Simulation summary

Formula, Space group, Functional, Remark, Bulk modulus B_0 [GPa], observed
CaZnO2, Pnma, rigid-ion Morse (force field), -, 124, -
Y2CdCu, P4/mmm, DFT-HSE06, -, 62, -
HfAgNiCu, Pmmm, PET-OMat-S (machine-learned potential), -, 128, -
SnPbC3Si3, Pm, DFT-HSE06, -, 49, -
BeZn2S2Se, I-4m2, DFT-PBEsol, -, 80, -
Y2Cu2Sn2Se5S, P1, DFT-r2SCAN, -, 38, -
HfTeH2, R3m, vdW-DF-cx, -, 98, -
MgSO4 (magnesium sulfate), I4_1/amd, DFT-PBEsol, -, 96, MgSO4 (Cmcm): bulk modulus 64.11 GPa (neutron powder diffraction to 6.4 GPa at room temperature)
WCu4Al3, P4/mmm, DFT-PBEsol, -, 159, -
Cu2CdSiS2TeSe, P1, DFT-PBEsol, -, 72, -
ScNaTe2, P-3m1, DFT-PBEsol, -, 35, -
W2TiSi2C5, P3m1, PET-MAD-S 1.6 (machine-learned potential), -, 205, -
VRuNiAu, Pmmm, PET-OMat-S (machine-learned potential), -, 204, -
Y4AsBi3, Cmmm, PET-MAD-S 1.6 (machine-learned potential), -, 55, -
RuCu5, Cmmm, MACE-MPA-0 (machine-learned potential), -, 147, -
ScInN2, P4/nmm, DFT-r2SCAN, -, 198, -
In2Ga4AlSb7, Imm2, PET-OMAD-S+D3(BJ) (machine-learned potential), -, 51, -
Pb2MgI6, P-31m, PET-OMAD-S+D3(BJ) (machine-learned potential), -, 19, -
Ta2WIr, Fm-3m, DFT-HSE06, -, 283, -
Lu2RuAgC, P4/mmm, SevenNet-0 (machine-learned potential), -, 115, -
BaSrCd4N4, C2/m, DFT-PBEsol, doubtful: it relaxed to a cell whose proportions differ from the given one's by over 8%, 96, -
ZrHfN2, P-6m2, PET-OMAD-S (machine-learned potential), -, 236, -
BaPtGaSn2, I4mm, DFT-PBEsol, -, 70, -
NiCuIn4, I422, DFT-PBEsol, -, 87, -